NaReO4 (sodium rhenate(VII)) (C2/c), neutral H in an interstitial position (H_i), 24-atom supercell, referenced to the pure elements by DFT (r2SCAN) (remark: doubtful) → defect formation energy 0.8 eV
CoPd, (001) thin film, approximately 9 Å thick, {311} in cubic notation by DFT (PBE) → mean density of states in a window of roughly ±0.2 eV centred on EF 1.230 states/eV per atom, DOS spin polarization near EF -76.97 %, maximum atom-resolved spin moment 2.006 Bohr magnetons
ordered PdSe1.5S0.5 (P2_1), Bi at the Se position (BiSe) (site 3 of 3), Bi doping level: 8.33% by rVV10 → lattice parameter a 6.286 Å, lattice parameter b 6.254 Å, lattice parameter c 6.367 Å, mean dopant–neighbour distance over the 3 closest atoms 2.734 Å, change in average atomic volume -4.770 %
Al (aluminium), (110) thin film, t ≈ 10 Å, outermost Al atoms replaced with Ni by DFT (PBE) → E_vac − EF 4.5 eV
Mn3Sn, (0001) film, about 8 Å thick, with Ni for the outermost Mn by PBE+D2 → E_vac − EF 4.6 eV
Se2SnZn (R3m) by GLLB-SC → harmonic mean of the directional hole effective masses 0.412 m_0
TiSnAs2Te2 (Imm2) by PET-OMAD-S (machine-learned potential) → lowest zone-center optical phonon frequency (negative if imaginary) 58.02 1/cm
ordered Mg0.2Zn0.6Cd0.2O (Cm) by PBE+D3(BJ) → CBM effective mass 0.16 m_0
B2SbAs (P-4m2), neutral As vacancy, 32-atom cell by r²SCAN+rVV10 (remark: doubtful) → total spin magnetic moment of the cell 1 Bohr magnetons
IPW (P6_3mc), 2D sheet, N = 3 layers by r²SCAN+rVV10 (remark: doubtful) → E_vac − EF 3.1 eV
tetragonal spinel lithium zinc niobate, neutral Zn vacancy (VZn), 28-atom host supercell by DFT (PBE) → total spin magnetic moment of the cell 1.999 Bohr magnetons, maximum atom-resolved spin moment 0.295 Bohr magnetons
chalcopyrite copper indium selenide (I-42d), (110) facet, 8.1 Å thick by HSEsol → electron affinity χ 4.2 eV [experiment: CuInSe2 (I-42d): electron affinity = 4.58 eV]
Al2InSb3 (Imm2), (010) facet, 13.5 Å thick by DFT (r2SCAN) → surface energy 0.6 J/m²
Cu2FN (P-4m2), neutral Cu vacancy (VCu), 32-atom supercell, referenced to the pure elements by DFT (r2SCAN) (remark: doubtful: it includes the strain energy of another functional's geometry) → defect formation energy 1.3 eV
NbO5V (Cm), (010) facet, 9.3 Å thick by DFT (PBE) → electron affinity χ 5.0 eV
CSi6Sn (R3m), (11-20) facet, 7.5 Å thick by DFT (PBEsol) → average nearest-neighbor distance ⟨dNN⟩ 2.116 Å, slab thickness d between the centres of the outermost atoms 5.755 Å, shortest interatomic distance 1.887 Å
Ba4O10PtTi2 (Cmce), neutral H in an interstitial position (H_i), 34-atom supercell, referenced to the pure elements by DFT (PBE) (remark: doubtful: it includes the strain energy of another functional's geometry) → defect formation energy 0.7 eV
CGeSi2 (P-4m2), neutral C vacancy (VC), 32-atom host supercell by DFT (PBEsol) → mean density of states in a window of roughly ±0.4 eV centred on EF 0.289 states/eV per atom
Mn (elemental manganese) (P4_132), (001) facet, 7.4 Å thick by DFT (PBE) (remark: doubtful) → E_vac − EF 4.5 eV [experiment: Mn (I-43m): work function = 3.9 eV (polycrystal, preferred literature value)]
GaPO4 (gallium(III) phosphate) (I-4) by DFT (PBE) (remark: doubtful: it includes the strain energy of another functional's geometry) → heat of formation -1.9 eV per atom [experiment: GaPO4 (trigonal, P3121): formation enthalpy = -1413 kJ/mol]
Au (I4/mmm), (100) surface, 5.1 Å film by DFT-LDA → average nearest-neighbor distance ⟨dNN⟩ 2.763 Å, slab thickness d between the centres of the outermost atoms 3.271 Å, shortest interatomic distance 2.763 Å
CoHfSi (F-43m), (110) facet, 6.1 Å thick by DFT (PBE) → E_vac − EF 4.0 eV
Au3Zn (Pm-3m) by SevenNet-l3i5 (machine-learned potential) → V/N 17 Å^3/atom [experiment: Au3Zn (Cmce): volume = 16.26 Å³/atom (diffraction)]
Cd3Hg3SeS2Te3 (Cm) by PET-OMat-S (machine-learned potential) → V/N 32 Å^3/atom